compound	space group	functional	volume [Å³ per atom]	lab value
BaAl2Si2	Cmcm	r2SCAN	24	BaAl2Si2 (Pnma): volume = 23.16 Å³/atom (298 K, diffraction)
triclinic C16H8F4I2N4	P-1	r²SCAN+rVV10	12	volume = 13.42 Å³/atom (100 K, diffraction)